DFT results

HSE06 predicts that alpha-quartz GeO2 (P3121) has a calculated band gap of 5.47 eV. In the lab, GeO2 (P3121) shows a band gap of 6.6 eV (hexagonal, quartz type).
r2SCAN predicts that CuAlW2O8 (C2/c, No. 15) (ISPIN = 1) has a density of 7.79 g/cm³ and a cohesive energy of 6.11 eV/atom.
r2SCAN gives Ca7Ge3N2 (103) (I4/mmm, No. 139) a surface energy of 0.57 J/m2.
the RPA on formation and cohesion (on r²SCAN's orbitals) gives Rb2Te2 (Pbam, No. 55) a formation energy by the RPA of -1.04 eV per atom.
rev-vdW-DF2 predicts that orthorhombic GeSe (ISPIN = 1) has a volume of 23.5 Å³/atom. In experiments on GeSe (Pnma), the volume is 22.57 Å³/atom (diffraction).
r2SCAN gives Na5GaGe2 (Ibam, No. 72) a volume of 22.0 Å³/atom.
r2SCAN predicts that ordered MgSiSb0.5P1.5 (C2, No. 5) has an energy of formation of -0.39 eV/atom.
r²SCAN+DMFT at 300 K with a fixed double counting gives Hf2Mn3Ir (R-3m, No. 166) (double counting: fixed, bands: r2scan, kelvin: 300) a magnetic ions' share of the states at the poorer edge of the gap by DMFT, taken as 0 if there is no gap or a wide band sets it of 0.00 %.
r²SCAN+DMFT at 600 K with U = 6.6 eV, J = 1 eV and a fixed double counting gives kagome Fe3Sn2 (u: 6.6, j: 1.0, double counting: fixed, bands: r2scan, kelvin: 600) a magnetic ions' share of the states at the poorer edge of the gap by DMFT, taken as 0 if there is no gap or a wide band sets it of 0.00 %.
the RPA on the spins' coupling (on r²SCAN+U's orbitals) gives MgMnTi2O6 (R3) (remark: too small to rank the orders) a lead of parallel spins by the RPA of -4 meV per magnetic atom.
r²SCAN+rVV10 gives K2CN2 (C2/m, No. 12) a bulk modulus of 37 GPa.
AFQMC on the volume (with the RPA's size correction and r²SCAN+rVV10's curve) predicts that CuPt-ordered Ga0.5Al0.5As has a volume by AFQMC of 22.76 Å³ per atom and a bulk modulus by AFQMC of 79 GPa.